First-principles data

Formula & Space group & System & Functional & Remark & Result & experimental value \\
\hline
yttrium scandate & #156 & - & GW (G0W0@PBE) & - & theoretical band gap 5.6 eV & YScO3 (phase not stated): band gap 5.8 eV (film, co-sputtered on Ge) \\
NiCuAl2 & #160 & - & r2SCAN meta-GGA & - & density of electronic states g(E) within roughly 0.2 eV on either side of the Fermi level 0.430 states/eV per atom & - \\
vanadium borate & #167 & lattice parameters set to CrBO3 values & DFT (PBEsol) & - & average nearest-neighbour interatomic distance 1.500 Å; ⟨d⟩ from the V site to its 6 NNs 1.988 Å & - \\
In3Li5O4 & #12 & - & SevenNet-0 (machine-learned potential) & - & VRH shear modulus G 19.42 GPa; Hill-averaged Young's modulus 50.76 GPa & - \\
CsCl-type thallium iodide & #221 & - & PET-MAD-S 1.6 (machine-learned potential) & - & VRH shear modulus G 8.77 GPa; Hill-averaged Young's modulus 22.58 GPa; elastic constant C11 34.51 GPa; elastic constant C12 9.31 GPa; elastic constant C44 6.85 GPa; polycrystalline Poisson's ratio ν (Hill average) 0.287 & - \\
Ta3W2Cr3N4 & #99 & (001) in-plane biaxial strain of +1.2% & DFT (PBE) & - & unit-cell parameter a 3.062 Å; lattice parameter c 14.90 Å; mass per unit volume 13.34 g/cc; average nearest-neighbour interatomic distance 2.113 Å; d_min(Ta–first shell) 2.189 Å; longest Ta bond length in the first coordination shell 2.293 Å & - \\
HfZrGe2O8 & #82 & P = 10 GPa & PBE0@PBE & - & theoretical minimum vertical band gap 6.942 eV & - \\
AgAl & #187 & uniaxial [0001] strain of +2.4% & SevenNet-0 (machine-learned potential) & - & E_strained − E_unstrained 2.280 meV/atom; stress along the uniaxial loading direction (positive for tension) 1.749 GPa & - \\
antifluorite magnesium plumbide & - & - & DFT (PBE) & - & enthalpy of formation 0.0 eV atom⁻¹ & formation enthalpy -52.72 kJ/mol (antifluorite, 300 K) \\
Mn2GaAl2Ge & #99 & (001) in-plane biaxial strain of +0.8% & DFT (PBE) & - & magnetic moment per atom 0.6 μB/atom & - \\
MgCu2CoO4 & #6 & - & DFT (PBEsol) & - & ⟨d⟩ from the Cu site to its 4 NNs 1.960 Å & - \\
strontium hafnate & #74 & - & HSE06 hybrid DFT & - & theoretical minimum vertical band gap 5.633 eV & SrHfO3 (Pnma): band gap 6.1 eV (film, spectroscopic ellipsometry) \\
ZrTiNbN3 & #44 & -2.25% strain along [100], no Poisson relaxation & DFT (PBE) & - & density of electronic states g(E) within roughly 0.2 eV on either side of the Fermi level 0.406 states/eV per atom; E_strained − E_unstrained 8.769 meV/atom; stress along the uniaxial loading direction (positive for tension) -11.42 GPa & - \\
Li2NbOsS6 & #148 & P = 4 GPa & DFT (PBEsol) & - & volumetric strain -5.277 % & - \\
Hf4WSi5 & R-3m & - & DFT-LDA & doubtful & density of electronic states g(E) within roughly 0.2 eV on either side of the Fermi level 0.303 states/eV per atom & - \\
CaRuO2S & P4/mmm & on the lattice of SrRuO2S & DFT (PBE) & doubtful & highest spin magnetic moment among all atomic sites 0.391 μ_B & - \\
manganese telluride & #194 & P = 1 GPa & DFT (PBEsol) & - & average vF 3.211 10⁵ m/s; highest spin magnetic moment among all atomic sites 3.658 μ_B & MnTe (hexagonal NiAs type, P63/mmc) at ambient pressure: ordered moment 4.8 μB (for Mn, neutron diffraction) \\
GeSi2O6 & C222 & +2.4% biaxial strain in the (001) plane & rigid-ion Morse (force field) & - & V/N 15 Å³ per atom & - \\
Ti2Se3S & - & two-dimensional (2D) nanosheet & DFT (PBE) & - & theoretical minimum vertical band gap 0.548 eV & - \\
YInSiGeO7 & #1 & - & DFT (PBE) & - & enthalpy of formation -2.4 eV atom⁻¹ & - \\
columbite titanium dioxide & - & (010) in-plane biaxial strain of +3% & GFN1-xTB (tight binding) & doubtful & average electron effective mass 3.08 m₀ & unstrained TiO2 (anatase, I41/amd): electron mass 1 m_e (approximate) \\
beta-AlGaO3 & - & - & DFT (PBEsol) & - & enthalpy of formation -2.5 eV atom⁻¹ & - \\
AuCrO2 & #12 & - & rev-vdW-DF2 & - & magnetic moment per atom 0.0 μB/atom & - \\
W2Se3S & - & two-dimensional (2D) nanosheet & r2SCAN meta-GGA & - & theoretical minimum vertical band gap 1.711 eV & - \\
AgIn2 & #225 & - & r2SCAN meta-GGA & - & mass per unit volume 7.733 g/cc; average nearest-neighbour interatomic distance 2.866 Å; unit-cell parameter a 6.618 Å; ⟨d⟩ from the Ag site to its 8 NNs 2.866 Å & - \\
Zr5SiN8 & #216 & - & PET-OMat-S (machine-learned potential) & - & speed of sound (longitudinal, polycrystalline) 7.761 km s⁻¹; transverse wave speed cT in a polycrystalline solid 4.124 km s⁻¹; Debye temperature (elastic) 585.5 K & - \\
NiPt2 & #225 & - & r2SCAN meta-GGA & - & magnetic moment per atom 0.7 μB/atom & - \\
BaSrHfZrO6 & #216 & - & DFT (PBE) & doubtful & directionally averaged hole effective mass (harmonic mean) 1.337 m₀ & - \\
TaNbO5 & #10 & (010) in-plane biaxial strain of -0.5% & PET-OMAD-S+D3(BJ) (machine-learned potential) & - & V/N 12 Å³ per atom & - \\
RuCo3Si4 & #146 & uniaxial [1-100] strain of -0.5% & revPBE & - & density of electronic states g(E) within roughly 0.2 eV on either side of the Fermi level 0.562 states/eV per atom; spin polarisation of the electronic states near the Fermi level -45.99 %; highest spin magnetic moment among all atomic sites 0.277 μ_B & - \\
InLiO & C2/m & at 4 GPa & rev-vdW-DF2 & - & V/N 16 Å³ per atom & - \\
SrHfBi2Sb4 & #123 & P = 4 GPa & DFT (PBEsol) & - & unit-cell parameter a 5.075 Å; lattice parameter c 7.970 Å; mass per unit volume 9.475 g/cc; average nearest-neighbour interatomic distance 3.173 Å; d_min(Bi–first shell) 3.116 Å; longest Bi bond length in the first coordination shell 3.985 Å & - \\